Crystal, Symmetry, System, measured, Method, Remark, Result
rock-salt TaC, Fm-3m, "neutral Ta vacancy, 32-atom cell", -, DFT (PBEsol), -, average nearest-neighbor outward relaxation at the defect site 0.015 Å; largest displacement magnitude among host-lattice atoms 0.062 Å
Ta3Nb2VN6, P31m, -, -, DFT (PBE), -, cell volume per atom 11.3 Å3/atom
NiBr2, R-3m, "two-dimensional (2D) nanosheet, 3 layers thick", -, PBE+D3(BJ), -, IP 5.91 eV
CoNiSi4, P4/mmm, "neutral Si monovacancy, 24 atoms/cell", -, DFT (LDA), -, density of states within about 0.4 eV of the Fermi energy 0.327 states/eV per atom
Ge3C, R3m, "P substituting for Ge (site 9 of 12), 2.78% P", -, DFT (PBEsol), -, density of states within about 0.4 eV of the Fermi energy 0.189 states/eV per atom
B2 HfOs, -, "(110) surface, film 4.6 angstroms in thickness", -, DFT (PBEsol), -, surface energy γ 2.59 J m⁻²
alpha-CTa2, P-3m1, "(11-20) surface, 7.7 Å film", -, DFT (r2SCAN), -, density of states within about 0.2 eV of the Fermi energy 0.567 states/eV per atom
chalcopyrite CuGaSe2, I-42d, -, "band gap 1.68 eV (chalcopyrite, 300 K)", r²SCAN+D3(BJ), -, theoretical band gap Eg 0.58 eV
CsVBr3, P63/mmc, -, "ordered moment 1.87 μB (for V, neutron diffraction)", DFT (PBE), not the ground state, largest local magnetic moment (spin contribution) 2.717 μ_B
cubic VO, -, -, -, DFT (LDA), -, density of states within about 0.4 eV of the Fermi energy 1.141 states/eV per atom
In2GaAl3N6, Cm, -, -, MACE-MPA-0 (machine-learned potential), -, bulk modulus 159 GPa
hexagonal GeSb4Te7, P-3m1, "neutral Ge antisite on the Te site (site 4 of 4), 36 atoms/cell", -, rev-vdW-DF2, -, average nearest-neighbor outward relaxation at the defect site -0.201 Å; largest displacement magnitude among host-lattice atoms 0.201 Å
NiAl4, R-3m, "(10-11) surface, film 7.3 angstroms in thickness", -, DFT (PBE), -, density of states within about 0.2 eV of the Fermi energy 0.467 states/eV per atom
alpha-quartz GeO2, P3221, "(0001) surface, 9.5 Å film", -, DFT (r2SCAN), -, surface energy γ 0.80 J m⁻²
MgCdCl4, C2/m, "two-dimensional (2D) nanosheet, 2 layers thick", -, SevenNet-l3i5+D3(BJ) (machine-learned potential), -, cleavage energy 0.20 J m⁻²
InAlPSb, R3m, "Sn replacing Sb, 1 out of 7", -, DFT (r2SCAN), -, theoretical maximum gap around the Fermi energy 0.296 eV; theoretical energy gap between occupied and unoccupied states 0.000 eV